Simulation summary

Crystal	Symmetry	System	lab value	Theory	Remark	Result
Cd₃PbS₄	Pm, no. 6	-	-	PBEsol+D3(BJ)	-	hole mass (harmonic mean over directions) 0.845 m_e
Bi₂LaLi₂K	P-3m1, no. 164	-	-	DFT (PBEsol)	-	calculated band gap 0.60 eV
Fe₄BaO₇	P6₃/m, no. 176	+2.25% [1-100] uniaxial strain	-	DFT (PBEsol)	not the ground state	magnetic moment 1.00 μB/atom
CdCs₂AsH	P2₁/m, no. 11	-	-	r2SCAN meta-GGA	doubtful	hole mass (harmonic mean over directions) 3.081 m_e
CeIrAl4Si2	P4/mmm	-	-	DFT (PBEsol)	doubtful: the average over energy may be far from the value at the Fermi level itself, and can even change the other way	density of states within about 0.2 eV of the Fermi level 0.988 states/eV per atom
AuV	P4/mmm, no. 123	-	-	optPBE-vdW	not the ground state; doubtful	formation energy 0.08 eV/atom
NiCo₂Ru₅	R-3m, no. 166	-	-	MACE-MPA-0 (machine-learned potential)	-	elastic constant C44 65.01 GPa; Poisson's ratio (Hill average) 0.373; longitudinal speed of sound in a polycrystal 5.569 km/s; transverse speed of sound in a polycrystal 2.509 km/s; elastic Debye temperature 357.7 K
Pt₃Nb	I4/mmm, no. 139	(001) biaxial strain, ε_∥ = +2.4%, ε_⊥ = 0	-	vdW-DF3-opt1	doubtful: the average over energy may be far from the value at the Fermi level itself, and can even change the other way	density of states within about 0.2 eV of the Fermi level 0.531 states/eV per atom
SmCoSn	P4/nmm	-	-	PBEsol+SOC	-	magnetic moment 2.20 μB/atom
Ag2SnBiTe4	Cmmm	-	-	r2SCAN meta-GGA	-	density of states within about 0.4 eV of the Fermi level 0.429 states/eV per atom; energy relative to the P2/m order 75.35 meV/atom
Au₃SrBaGe₄As	Pmm2, no. 25	-	-	HSE06 hybrid DFT	-	calculated band gap 0.00 eV
C₅H₄N₂O₂	P2₁/m, no. 11	-	-	HSE06+D3(BJ)	-	calculated smallest direct gap 4.364 eV
BiVSe4	Pnna	-	-	SevenNet-l3i5 (machine-learned potential)	-	formation energy -0.28 eV/atom
vanadia	P-1, no. 2	-	V2O5 (Pmmn): volume = 12.91 Å³/atom (diffraction)	HSE06+D3(BJ)	-	volume 12.8 Å³/atom
InAuO₂	R-3m, no. 166	-	-	MACE-MPA-0 (machine-learned potential)	-	elastic constant C44 27.90 GPa; Poisson's ratio (Hill average) 0.345; longitudinal speed of sound in a polycrystal 4.142 km/s; transverse speed of sound in a polycrystal 2.016 km/s; elastic Debye temperature 270.1 K
face-centered cubic metallic rhodium	-	(110)-plane biaxial strain: +2%	-	TPSS	-	density of states within about 0.2 eV of the Fermi level 1.400 states/eV per atom; mean Fermi velocity 5.719 10⁵ m/s; energy relative to the unstrained cell 19.84 meV/atom; mean in-plane stress, positive in tension 11.07 GPa
ordered Cs₀.₅Rb₀.₅Cu₃Se₂	Cm, no. 8	-	-	r2SCAN meta-GGA	-	formation energy -0.52 eV/atom
Ba6Re2N6O	R-3	-	-	HSE06 hybrid DFT	-	largest spin moment on one atom 0.001 μB
Sr2CoNbO6	Fm-3m	-	-	PET-OMAD-S (machine-learned potential)	-	longitudinal speed of sound in a polycrystal 7.228 km/s; transverse speed of sound in a polycrystal 4.127 km/s; elastic Debye temperature 605.0 K
Cu₆Ni	C2/m, no. 12	-	-	DFT (PBEsol)	-	volume 11.1 Å³/atom
Ca2MgPt4Ge3	P-4m2	-	-	r2SCAN meta-GGA	-	lattice constant a 4.209 Å; lattice constant c 10.68 Å; density 9.681 g/cm³; mean distance to the nearest neighbour 2.637 Å; shortest distance from Ge to its first shell of neighbours 2.428 Å; longest distance from Ge to its first shell of neighbours 2.595 Å
WPbCu₆S₈	F-43m, no. 216	lattice fixed to that of Cu₆PbWSe₈	-	CAM-B3LYP	-	calculated smallest direct gap 2.740 eV
Sc3Zn	Pm-3m	-	-	r2SCAN meta-GGA	-	bulk modulus 62 GPa
chalcopyrite CdSnP2	I-42d	-	-	DFT (PBEsol)	-	hole mass (harmonic mean over directions) 0.089 m_e